1. orthorhombic calcium metagermanate perovskite: r2SCAN meta-GGA shear modulus μ 116 GPa, Young's modulus 292 GPa, transverse contraction ratio 0.26, theoretical density 5.15 g/cm^3, bulk modulus 199 GPa, universal anisotropy index (5G_V/GR + KV/KR − 6) 0.16; vs measured: shear modulus = 109.5 GPa (ultrasonic interferometry with synchrotron X-rays), density = 5.17 g/cm³ (perovskite), bulk modulus = 194 GPa (GdFeO3-type perovskite, isothermal, from high-pressure compression)
2. Cu2ZnTeO6 (No. 15): r2SCAN meta-GGA shear modulus μ 33.5 GPa, Young's modulus 92.8 GPa, transverse contraction ratio 0.39, theoretical density 5.52 g/cm^3, bulk modulus 132 GPa, universal anisotropy index (5G_V/GR + KV/KR − 6) 2.0
3. intermetallic ScAg4In (No. 216): r2SCAN meta-GGA shear modulus μ 40.6 GPa, Young's modulus 107 GPa, transverse contraction ratio 0.31, theoretical density 8.54 g/cm^3, bulk modulus 96.1 GPa, universal anisotropy index (5G_V/GR + KV/KR − 6) 0.20
4. intermetallic Y3CoCu (No. 12): r2SCAN meta-GGA shear modulus μ 16.7 GPa, Young's modulus 45.0 GPa, transverse contraction ratio 0.35, theoretical density 5.43 g/cm^3, bulk modulus 46.5 GPa, universal anisotropy index (5G_V/GR + KV/KR − 6) 5.3
5. intermetallic Ca3Pd2Zn7 (No. 166): r2SCAN meta-GGA shear modulus μ 27.6 GPa, Young's modulus 72.9 GPa, transverse contraction ratio 0.32, theoretical density 5.96 g/cm^3, bulk modulus 67.8 GPa, universal anisotropy index (5G_V/GR + KV/KR − 6) 0.13
6. titanium oxide Ti19O30 (No. 1): r2SCAN+U shear modulus μ 69.3 GPa, Young's modulus 184 GPa, transverse contraction ratio 0.33, theoretical density 4.33 g/cm^3, bulk modulus 179 GPa, universal anisotropy index (5G_V/GR + KV/KR − 6) 0.15
7. MgPtGa3 (I4mm): r2SCAN meta-GGA shear modulus μ 27.4 GPa, Young's modulus 74.4 GPa, transverse contraction ratio 0.36, theoretical density 8.06 g/cm^3, bulk modulus 87.0 GPa, universal anisotropy index (5G_V/GR + KV/KR − 6) 1.8
8. intermetallic BaMg2PtIn (No. 107): r2SCAN meta-GGA shear modulus μ 15.1 GPa, Young's modulus 40.9 GPa, transverse contraction ratio 0.36, theoretical density 6.28 g/cm^3, bulk modulus 46.6 GPa, universal anisotropy index (5G_V/GR + KV/KR − 6) 0.72
9. NaBrO2·3H2O (P-1): r2SCAN+rVV10 shear modulus μ 9.6 GPa, Young's modulus 25.0 GPa, transverse contraction ratio 0.31, theoretical density 2.38 g/cm^3, bulk modulus 20.2 GPa, universal anisotropy index (5G_V/GR + KV/KR − 6) 0.88
10. barium magnesium nickel fluoride BaMgNiF6 (No. 163): r2SCAN+U shear modulus μ 25.6 GPa, Young's modulus 68.4 GPa, transverse contraction ratio 0.34, theoretical density 4.10 g/cm^3, bulk modulus 68.9 GPa, universal anisotropy index (5G_V/GR + KV/KR − 6) 1.3
11. intermetallic TaNb14Au (No. 123): r2SCAN meta-GGA shear modulus μ 56.7 GPa, Young's modulus 154 GPa, transverse contraction ratio 0.36, theoretical density 9.73 g/cm^3, bulk modulus 182 GPa, universal anisotropy index (5G_V/GR + KV/KR − 6) 0.17
12. intermetallic ScWRh6 (No. 123): r2SCAN meta-GGA shear modulus μ 147 GPa, Young's modulus 369 GPa, transverse contraction ratio 0.26, theoretical density 12.2 g/cm^3, bulk modulus 251 GPa, universal anisotropy index (5G_V/GR + KV/KR − 6) 0.40
13. intermetallic AgAu2Al2 (No. 2): r2SCAN meta-GGA shear modulus μ 37.5 GPa, Young's modulus 101 GPa, transverse contraction ratio 0.35, theoretical density 10.9 g/cm^3, bulk modulus 106 GPa, universal anisotropy index (5G_V/GR + KV/KR − 6) 0.89
14. Ni5PdSbTe2 (No. 107): r2SCAN meta-GGA shear modulus μ 34.2 GPa, Young's modulus 93.0 GPa, transverse contraction ratio 0.36, theoretical density 8.87 g/cm^3, bulk modulus 110 GPa, universal anisotropy index (5G_V/GR + KV/KR − 6) 0.44
15. intermetallic Hf3Ru4Sn (No. 47): r2SCAN meta-GGA shear modulus μ 113 GPa, Young's modulus 287 GPa, transverse contraction ratio 0.27, theoretical density 13.1 g/cm^3, bulk modulus 211 GPa, universal anisotropy index (5G_V/GR + KV/KR − 6) 0.12
16. Ba2GaSbO6 (No. 225): r2SCAN meta-GGA shear modulus μ 90.1 GPa, Young's modulus 227 GPa, transverse contraction ratio 0.26, theoretical density 7.13 g/cm^3, bulk modulus 159 GPa, universal anisotropy index (5G_V/GR + KV/KR − 6) 0.86